1. zinc-blende SnC: PBE density 6.594 g/cm³, mean distance to the nearest neighbour 2.203 Å, lattice constant a 5.087 Å, shortest distance from Sn to another atom 2.203 Å
2. ordered PtNiGe₀.₇₅Sn₁.₂₅ (space group Pm): PBEsol density 11.05 g/cm³, mean distance to the nearest neighbour 2.528 Å, lattice constant a 5.262 Å, lattice constant b 3.864 Å, lattice constant c 13.50 Å, β of the conventional cell 90.13 °
3. TcO₂ (space group P4₂/mnm): PBEsol density 6.918 g/cm³, mean distance to the nearest neighbour 1.923 Å, lattice constant a 4.786 Å, lattice constant c 2.722 Å, shortest distance from Tc to another atom 1.923 Å; vs measured: TcO2 (P21/c): density 6.9 g/cm³
4. fcc Co: r2SCAN density 9.055 g/cm³, mean distance to the nearest neighbour 2.482 Å, lattice constant a 3.510 Å, mean distance from the Co site to its 12 nearest neighbours 2.482 Å; vs measured: density 8.7 g/cm³ (β, 293 K), a = 3.55 Å (β, fcc)
5. fcc Pt, biaxial ε∥ = +1.6%, (001) plane: PBEsol density 21.35 g/cm³, mean distance to the nearest neighbour 2.762 Å, shortest distance from Pt to its first shell of neighbours 2.762 Å, longest distance from Pt to its first shell of neighbours 2.815 Å, strain normal to the (001) plane -2.260 %; vs measured: unstrained Pt (fcc, Fm-3m): density 21.4 g/cm³ (293 K)
6. HfGe2SiO8 (space group P3m1): PBEsol density 3.024 g/cm³, mean distance to the nearest neighbour 1.697 Å, lattice constant a 5.695 Å, lattice constant c 9.381 Å, mean distance from the Hf site to its 4 nearest neighbours 1.918 Å
7. ZrZnH₆ (space group R3̄m): PBEsol density 5.101 g/cm³, mean distance to the nearest neighbour 1.873 Å, lattice constant a 3.336 Å, lattice constant c 16.48 Å, mean distance from the Zn site to its 8 nearest neighbours 1.955 Å
8. body-centered cubic Mo: LDA density 10.54 g/cm³, mean distance to the nearest neighbour 2.698 Å, lattice constant a 3.116 Å, mean distance from the Mo site to its 8 nearest neighbours 2.698 Å; vs measured: density 10.2 g/cm³ (bcc, 298 K), a = 3.146 Å (X-ray powder camera)
9. NbTaO4 (space group Cm): PBE+D3(BJ) density 7.567 g/cm³, mean distance to the nearest neighbour 2.028 Å, lattice constant a 9.906 Å, lattice constant b 2.938 Å, lattice constant c 5.175 Å, β of the conventional cell 100.1 °
10. Lu₂Ge₂O₅ (space group P3̄m1): rVV10 density 7.299 g/cm³, mean distance to the nearest neighbour 2.292 Å, lattice constant a 3.433 Å, lattice constant c 12.82 Å, mean distance from the Lu site to its 3 nearest neighbours 2.125 Å
11. C15 ZrZn2 (space group Fd-3m): PBE density 7.273 g/cm³, mean distance to the nearest neighbour 2.767 Å, lattice constant a 7.401 Å, mean distance from the Zn site to its 6 nearest neighbours 2.617 Å; vs measured: density 7.16 g/cm³ (cubic), a = 7.394 Å (MgCu2 type (C15))
12. ZnSnTe₂ (space group P6̄m2): rev-vdW-DF2 density 4.845 g/cm³, mean distance to the nearest neighbour 2.763 Å, lattice constant a 4.284 Å, lattice constant c 18.95 Å, mean distance from the Te site to its first shell of neighbours 2.796 Å